When neutral Te(Fe) in TiFeTe (#216) (48 atoms/cell) is calculated with CAM-B3LYP, the calculated widest gap near the Fermi level is 3.612 eV and the calculated gap between filled and empty levels is 3.612 eV.

We ran DD-PBE0 on Bi3InO6 (R-3) and found that its calculated widest gap near the Fermi level is 3.657 eV and its calculated gap between filled and empty levels is 3.657 eV.

When Sb(Sn) (site 2 of 3) in SnGeTe2 (#5) (sublattice concentration 1/9) is calculated with HSE06, the calculated widest gap near the Fermi level is 0.340 eV and the calculated gap between filled and empty levels is 0.000 eV.

We ran rSCAN on neutral P(As) (site 1 of 3) in Ga8PAs7 (#42) (32 atoms/cell) and found that its calculated widest gap near the Fermi level is 1.092 eV and its calculated gap between filled and empty levels is 1.092 eV.

We ran HSE06 on K2TaNbO6 (#44) and found that its calculated widest gap near the Fermi level is 3.445 eV and its calculated gap between filled and empty levels is 3.445 eV. As measured, KTa0.5Nb0.5O3 (alloy) has a band gap of 3.6 eV.

When W(Lu) in zircon lutetium orthovanadate (sublattice concentration 1/6) is calculated with HSE06, the calculated widest gap near the Fermi level is 2.156 eV, the calculated gap between filled and empty levels is 1.456 eV, the net spin moment of the cell is 3 μB and the largest spin moment on one atom is 1.037 μB. Experiment gives LuVO4 (I41/amd) an optical gap of 3.76 eV (at an unstated temperature, by optical absorption, on a single crystal).

When ZnAs2 (P21/c) is calculated with evGW0@r2SCAN, the calculated widest gap near the Fermi level is 0.827 eV and the calculated gap between filled and empty levels is 0.827 eV. Measurements on it find a band gap of 0.98 eV (300 K, exciton line in transmission plus binding energy).

When a neutral Se interstitial in Cd4Se3Te (Amm2) (32-atom cell) is calculated with DD-r2SCANH, the calculated widest gap near the Fermi level is 1.726 eV and the calculated gap between filled and empty levels is 1.726 eV.

When yttrium scandate (#74) is calculated with HSE06, the calculated widest gap near the Fermi level is 5.232 eV and the calculated gap between filled and empty levels is 5.232 eV. Experimentally, YScO3 (phase not stated) has a band gap of 5.8 eV (film, co-sputtered on Ge).

When Si(In) (site 5 of 5) in In7GaS8 (#6) (Si doping level: 14.3%) is calculated with AM05, the calculated widest gap near the Fermi level is 0.486 eV and the calculated gap between filled and empty levels is 0.000 eV.

When Li5CuO4 (#12) is calculated with HISS (remark: doubtful), the calculated widest gap near the Fermi level is 3.356 eV.

When Re(V) in cubic hafnium pyrovanadate (#205) (sublattice concentration 1/8) is calculated with HSE06, the calculated widest gap near the Fermi level is 2.699 eV, the calculated gap between filled and empty levels is 1.245 eV, the net spin moment of the cell is 2 μB and the largest spin moment on one atom is 0.794 μB.

We ran r2SCAN on S(Te) (site 5 of 7) in MgCd5ZnTe7 (#160) (sublattice concentration 1/21) and found that its calculated widest gap near the Fermi level is 1.210 eV and its calculated gap between filled and empty levels is 1.210 eV.

We ran DD-PBE0 on Mn substituting for In in wurtzite InP (P63mc) (1 in 18) and found that its calculated widest gap near the Fermi level is 0.713 eV, its net spin moment of the cell is 4 μB and its largest spin moment on one atom is 3.965 μB. Experimentally, InP (P63mc) has a band gap of 1.42 eV (nanostructure, 300 K, photoluminescence).

When Sb(As) (site 1 of 3) in Al7P4As3 (#8) (sublattice concentration 1/6) is calculated with HSE06, the calculated widest gap near the Fermi level is 1.872 eV and the calculated gap between filled and empty levels is 1.872 eV.

When rhombohedral molybdenum disulphide is calculated with vdW-DF2, the calculated widest gap near the Fermi level is 0.914 eV and the calculated gap between filled and empty levels is 0.914 eV.